We ran B3LYP on monoclinic K3Ta2AsS11 (Cc) (single point on the r2SCAN geometry) (remark: it relaxed far from the starting structure) and found that its computed E_gap is 3.19 eV. When it is measured, the optical gap is 2.21 eV (powder, electronic absorption spectroscopy).
When tetragonal calcium tungsten oxide (CaWO4) (I4_1/a) is calculated with HSE06+D3, the computed E_gap is 5.80 eV.
When Cs3Bi2I6Cl3 (P-3m1) (on the r2SCAN+rVV10 structure) is calculated with r2SCAN0, the computed E_gap is 3.48 eV. Measurements on it find an optical gap of 2.07 eV.
When tetragonal SrMg3SiN4 (I4_1/a) (single point on the r2SCAN geometry) is calculated with DD-RSH-CAM with spin-orbit coupling, the computed E_gap is 4.41 eV. When it is measured, the band gap is 3.9 eV (approximate).
When monoclinic Ba2ZnV2O8 (P2_1/c) is calculated with revPBE+D3, the computed E_gap is 3.48 eV.
We ran r2SCANh on chalcopyrite CdSiAs2 (I-42d) (on the r2SCAN structure) and found that its computed E_gap is 1.56 eV. Experiment gives it a band gap of 1.55 eV (chalcopyrite, 298 K, direct).
We ran HSE06 on CsCl-type thallous bromide (at the r2SCAN+rVV10 geometry) and found that its computed E_gap is 2.46 eV. Experimentally, it has a band gap of 2.68 eV (CsCl type).
When mullite-type Bi2Ga4O9 is calculated with HSE06+D3, the computed E_gap is 4.26 eV. In experiments on it, the band gap is 2.75 eV (powder).
When garnet-type Co3Al2Si3O12 is calculated with revPBE, the computed E_gap is 1.16 eV.
We ran PBE0 on hexagonal In2BP3O12 (P6_3/m) and found that its computed E_gap is 6.84 eV.
We ran HISS on orthorhombic CsLu7S11 (Cmce) (at the r2SCAN+rVV10 geometry) and found that its computed E_gap is 3.22 eV.
When chalcopyrite magnesium silicon phosphide is calculated with B3LYP, the computed E_gap is 2.75 eV. In the lab, MgSiP2 (I-42d) shows a band gap of 2.34 eV (chalcopyrite, UV-vis-NIR transmittance).
We ran HSE06+D3 on orthorhombic Sr2(VO)3(SeO3)5 (Pnma) and found that its computed E_gap is 4.02 eV.
We ran PBE on 1T-zirconium diselenide (P-3m1) and found that its computed E_gap is 0.41 eV. Experiment gives it an optical gap of 1.2 eV (C6 (CdI2 type), 298 K).
When monoclinic K2AgIn3Se6 (C2/c) is calculated with PBE, the computed E_gap is 1.05 eV.
When monoclinic Ag2MoI4O14 (C2/c) (single point on the r2SCAN geometry) is calculated with an optimally tuned hybrid with spin-orbit coupling, the computed E_gap is 4.55 eV.
When forsterite (Mg2SiO4) (Pnma) is calculated with r2SCAN+D4, the computed E_gap is 5.69 eV. Experiment gives it a band gap of 8.8 eV (forsterite, olivine, approximate).
We ran revTPSS on antifluorite potassium telluride and found that its computed E_gap is 2.46 eV.
We ran r2SCANh on monoclinic KAsSe2 (Cc) and found that its computed E_gap is 2.41 eV.
We ran QSGW with the vertex on monoclinic Sr2CaWO6 (P2_1/c) (single point on the r2SCAN geometry) and found that its computed E_gap is 6.04 eV. Experiment gives Sr2CaWO6 (P21/c) a band gap of 3.6 eV (powder, diffuse reflectance).
We ran PBE0 on tetragonal lanthanum copper oxytelluride (LaCuOTe) (P4/nmm) (single point on the r2SCAN geometry) and found that its computed E_gap is 2.87 eV. Measurements on it find a band gap of 2.4 eV (powder, optical measurement).
When fluorite-type strontium chloride (Fm-3m) is calculated with HSEsol, the computed E_gap is 6.56 eV. In the lab, SrCl2 (Fm-3m) shows a band gap of 7.5 eV.
When cubic HoNiSb (F-43m) is calculated with RPBE (remark: 4f levels left out), the computed E_gap is 0.29 eV. In experiments on it, the band gap is 0.15 eV (thermal activation gap).
When BaFe2Se3 (Pnma) is calculated with revPBE, the computed E_gap is 0.51 eV. When it is measured, the band gap is 0.25 eV (single crystal, 300 K, optical conductivity onset from reflectivity).
When wurtzite zinc(II) sulfide is calculated with AM05, the computed E_gap is 2.25 eV. Experiment gives ZnS (P63mc) a band gap of 3.91 eV (2H, 2 K, gap at Gamma).
When Bi2Mo3O12 (P21/c) is calculated with B3LYP, the computed E_gap is 4.42 eV. Measurements on it find a band gap of 2.88 eV.
We ran vdW-DF3-opt2 on orthorhombic Rb4Ge(P2Se6)2 (Pca2_1) and found that its computed E_gap is 1.15 eV. In experiments on Rb4Ge(P2Se6)2 (orthorhombic), the band gap is 2.0 eV.
We ran r2SCAN+D3 on vacancy-ordered layered perovskite cesium bismuth bromide and found that its computed E_gap is 2.81 eV. Experiment gives it a band gap of 2.54 eV (undoped).
We ran G0W0@r2SCAN on δ-Er2S3 (P21/m) (on the r2SCAN structure) (remark: 4f levels left out) and found that its computed E_gap is 2.91 eV. In experiments on Er2S3 (P21/m), the band gap is 2.58 eV (monoclinic, single crystal).
When ErPO4 (I41/amd) is calculated with PBE0 (remark: 4f levels left out), the computed E_gap is 8.84 eV.
We ran PBE+D3 on tetragonal europium diselenide (EuSe2) (I4/mcm) and found that its computed E_gap is 0.00 eV.
When orthorhombic Ba2BiInS5 (Cmc2_1) (at the r2SCAN+rVV10 geometry) is calculated with G0W0@r2SCAN, the computed E_gap is 2.59 eV. As measured, it has an optical gap of 1.55 eV (powder, 298 K, diffuse reflectance).